Computed values

compound; space group; case; theory; remark; result; experiment
Ni₃AgN; P4/mmm, tetragonal; lattice fixed to that of Mn₃AgN; r2SCAN meta-GGA; -; near-Fermi-level density of states (DOS, window half-width ≈ 0.4 eV) 0.930 states/eV per atom; -
LiAg₂Al; Fm3̄m, cubic; -; PET-MAD-S 1.6 (machine-learned potential); -; "Hill shear modulus 37.10 GPa; Young's modulus (Voigt–Reuss–Hill average) 95.98 GPa; elastic stiffness constant C11 100.0 GPa; elastic stiffness constant C12 66.26 GPa; elastic stiffness constant C44 62.40 GPa; Poisson's ratio (Voigt–Reuss–Hill average) 0.294"; -
Pt₃PdGeSi₃; Pm, monoclinic; uniaxial strain ε = -2% along [100]; DFT-LDA; -; "near-Fermi-level density of states (DOS, window half-width ≈ 0.2 eV) 0.238 states/eV per atom; strain energy per atom 3.264 meV/atom; uniaxial tensile stress (negative in compression) -3.734 GPa"; -
3C-SiC; F-43m; -1% biaxial strain in the (001) plane; PW91; -; "strain energy per atom 2.852 meV/atom; average of the two in-plane principal stresses (tension taken as positive) -4.449 GPa"; -
Ga₃P₂As; I4̄m2, tetragonal; -; DFT-LDA; -; "Hill shear modulus 52.24 GPa; Young's modulus (Voigt–Reuss–Hill average) 130.0 GPa; elastic stiffness constant C11 164.0 GPa; elastic stiffness constant C12 30.00 GPa; elastic stiffness constant C13 60.37 GPa"; -
NbNiAl₂; I4̄m2, tetragonal; uniaxial strain ε = -1% along [100]; revTPSS; -; mean atomic volume 14 Å^3/atom; -
HfTi₃O₈; C222, orthorhombic; -; MACE-MPA-0 (machine-learned potential); -; mean atomic volume 12 Å^3/atom; -
SnIn₂Te₄; -; sheet; DFT-LDA; -; workfunction 5.1 eV; -
Mg₂CdZnSe₄; Pm, monoclinic; uniaxial strain ε = +2% along [100]; DFT (PBE); -; "cell length a 7.050 angstrom; lattice parameter b 4.205 angstrom; c 7.282 angstrom; calculated density 4.172 g/cc; mean distance to the closest neighbouring atom 2.560 angstrom; minimum distance from Se to its nearest neighbors 2.508 angstrom"; -
LaAg₂In; Fm3̄m, cubic; +1.5% isotropic strain within the (110) plane; vdW-DF-C09; -; mean atomic volume 23 Å^3/atom; unstrained LaAg2In (Fm-3m): volume = 22.90 Å³/atom (diffraction)
BaPbSn₂O₆; P4/mmm, tetragonal; uniaxial strain ε = -1% along [110]; DFT (PBE); -; "cell length a 4.144 angstrom; c 8.329 angstrom; calculated density 7.872 g/cc; mean distance to the closest neighbouring atom 2.239 angstrom; minimum distance from Sn to its nearest neighbors 2.059 angstrom; largest Sn–ligand distance in the first coordination shell 2.106 angstrom"; -
Nb₃TaO₈; C222, orthorhombic; -; r2SCAN meta-GGA; doubtful: it includes the strain energy of another functional's geometry; formation energy -2.8 eV/atom; -
Sc6CoTe2; P-62m; -0.5% uniaxial strain along [0001]; DFT (PBEsol); -; average transverse strain 0.130 %; -
cubic perovskite CsCdF3; Pm-3m; -; r2SCAN meta-GGA; -; average electron effective mass 0.42 m0; -
SrAl₂ZrO₆; P4/mmm, tetragonal; -; SCAN; -; calculated min. direct gap 2.738 eV; -
CdHgZn3Te5; Cm; -; Stillinger-Weber (force field); -; bulk modulus B 48 GPa; -